Computed values

Within rev-vdW-DF2, rhombohedral lutetium oxychloride (space group R-3m) is found to have a mean atomic volume of 18 Å^3/atom.

Ca2HfZrN4 (space group R-3m) was studied in DFT-r2SCAN, where its mean atomic volume equals 13 Å^3/atom.

trigonal K3Pb3Sn2SiH3 (space group P31m) was studied in r²SCAN+rVV10, where its mean atomic volume equals 27 Å^3/atom.

Within DFT-r2SCAN, orthorhombic silver tricyanomethanide (space group Ima2) is found to have a mean atomic volume of 16 Å^3/atom.

In the lab, PbBiO2Cl (Cmcm) shows a volume of 19.49 Å³/atom (diffraction). PbBiO2Cl (space group I4mm) was studied in r²SCAN+rVV10, where its mean atomic volume equals 19 Å^3/atom.

Within DFT-r2SCAN, cubic CaThF6 (space group I213) is found to have a mean atomic volume of 14 Å^3/atom.

Within r²SCAN+U, orthorhombic yttrium cobaltite (space group Pnma) is found to have a mean atomic volume of 10 Å^3/atom.

Experiment gives Rb2Cd(SeO3)2 (R-3m) a volume of 17.07 Å³/atom (298 K, diffraction). Within DFT-HSE06, Rb2Cd(SeO3)2 (space group R-3m) is found to have a mean atomic volume of 17 Å^3/atom.

tetragonal ZrCuSi (space group P4/nmm) was studied in DFT-r2SCAN, where its mean atomic volume equals 16 Å^3/atom.

Within DFT-r2SCAN, hexagonal antiperovskite Ba3SbN (space group P63/mmc) is found to have a mean atomic volume of 33 Å^3/atom.

Within DFT-r2SCAN, orthorhombic NaYSi2 (space group Amm2) is found to have a mean atomic volume of 22 Å^3/atom.

Within r²SCAN+rVV10, trigonal Sr2YN2 (space group P-3m1) is found to have a mean atomic volume of 22 Å^3/atom.